Compound, Symmetry, Method, Remark, Calculated bandgap energy [eV], lab value
ZrFePH, P4/nmm, HSE06, -, 0.0, -
Mg2PtAl, P63/mmc, r²SCAN, -, 0.0, -
MnSiON, Pca21, r²SCAN, -, 0.0, -
ScZr5Al3, P63/mcm, r²SCAN, -, 0.0, -
monoclinic samarium orthophosphate, -, HSE06, 4f levels left out, 7.6, -
Na2PdSeS, Cmc21, HSE06, -, 1.8, -
CaY2Pt3, P4/mmm, r²SCAN, -, 0.0, -
HgCoV2O7, C2, HSE06, -, 2.9, -
Ni3Pd2AuSe8, R3m, HSE06, -, 0.0, -
La2MgGa6, P-3m1, r²SCAN, -, 0.0, -
silver metavanadate, P21/m, r²SCAN, -, 1.3, -
Ca2VPt3Si4, P-4m2, r²SCAN, -, 0.0, -
MgZnNiTi3O9, P3, HSE06, -, 4.5, -
Sr2AgAu4Sn3, P-4m2, r²SCAN, -, 0.0, -
NaPb, I41/acd, HSE06, -, 0.3, -
CsDyS2, R-3m, HSE06, 4f levels left out, 3.0, -
MgBeO2, Pna21, HSE06, -, 6.5, -
TiNiRhPd, Pmmm, r²SCAN, -, 0.0, -
MgCrON, P4/mmm, HSE06, -, 1.0, -
C7H14AgF3O3S4Si, P21, HSE06, -, 4.7, -
Ca6Zn2N, P21/c, r²SCAN, -, 0.0, -
lithium tetrafluoroaluminate, C2/c, r²SCAN, -, 8.5, -
SrMo3O6(PO4)2, P21/m, HSE06, -, 2.3, -
yttrium chromite, R-3c, r2SCAN+U, -, 3.1, -
Ba7Sc7F34, C2/m, HSE06, -, 0.7, -
FrP5, Pmc21, r2SCAN+rVV10, -, 1.6, -
scheelite-type strontium molybdate, I41/a, GW (G0W0@r2SCAN), -, 6.2, -
strontium metaniobate, P63/mcm, HSE06, -, 5.2, "SrNb2O6 (P21/c): band gap = 4.18 eV (powder, UV-vis diffuse reflectance absorption edge)"
C14H18Cl2N2O2, P-1, HSE06, -, 4.3, -
SnP4O12, C2/c, HSE06, -, 5.8, -
ScCmO4, P4/mmm, HSE06, -, 0.0, -
Li2YbTaF8, I-4, HSE06, -, 1.5, -